First-principles data

Formula, Symmetry, System, Theory, Volume [Å^3/atom], observed
Au1 Sn1, #221, -, GGA-PBEsol, 21.1, Au1 Sn1 (P63/mmc): volume 22.35 Å³/atom (diffraction)
Mo2 Ni1 W1, #35, uniaxially strained by +1.6% along [100], GGA-PBE, 14.8, -